Computed values

Compound  Space group  Case  Theory  Remark  Result  experiment
tetragonal CoSbO4  I-4m2, tetragonal  -1.6% biaxial strain in the (100) plane  GGA-PBE  doubtful  maximum site-projected spin moment 0.882 μB  -
monoclinic ordered MnS0.5Se0.5  C2/m, monoclinic  -  GGA-PBEsol  -  maximum site-projected spin moment 4.044 μB  -
monoclinic MnSbSe2I  C2/m, monoclinic  spins alternating (001) planes  DFT-LDA  -  maximum site-projected spin moment 4.302 μB; energy relative to the FM-initialized state -72.27 meV per Mn atom  -
Ca2Cr2O5  Pbam  +2% biaxial strain in the (001) plane, other dimensions held  HSE  not the ground state  maximum site-projected spin moment 2.844 μB  -
LiCrS2  C2/m  -1.6% biaxial strain in the (001) plane  r²SCAN  -  maximum site-projected spin moment 2.847 μB  unstrained LiCrS2 (P-3m1): ordered moment 2.26 μB (powder, for Cr, neutron diffraction)
trirutile Ta2VO6  -  spins ferromagnetic  GGA-PBEsol  -  maximum site-projected spin moment 2.163 μB  -
Ba2Mn2Sb2O  P63/mmc  on the lattice of Ba2Mn2Bi2O  HSEsol  -  maximum site-projected spin moment 3.868 μB  -
cubic ZrNiSn  F-43m, cubic  on the lattice of ZrPtSn  GGA-PBE  -  maximum site-projected spin moment 0.000 μB; νH 0.200; polycrystalline longitudinal elastic wave velocity vl 4.381 km s⁻¹; isotropic aggregate VS 2.683 km s⁻¹; Debye temperature from elastic wave velocities 314.4 K  unstrained ZrNiSn (F-43m): Debye temperature 398 K (from elastic constants, speeds of sound); unstrained ZrNiSn (half-Heusler, F-43m): Poisson's ratio 0.262 (polycrystal, PECS sintered)
orthorhombic KCoVO4  Pnma, orthorhombic  -  r²SCAN  -  maximum site-projected spin moment 2.630 μB  -
monoclinic BaCrAlO4  C2, monoclinic  -  PBE+U  -  maximum site-projected spin moment 2.920 μB  -
CrSiTe3  -  sheet  RPBE  -  maximum site-projected spin moment 2.894 μB  -
PrBiTe2Cl2  P4mm  +1% uniaxial strain along [110]  r²SCAN  -  maximum site-projected spin moment 1.888 μB  -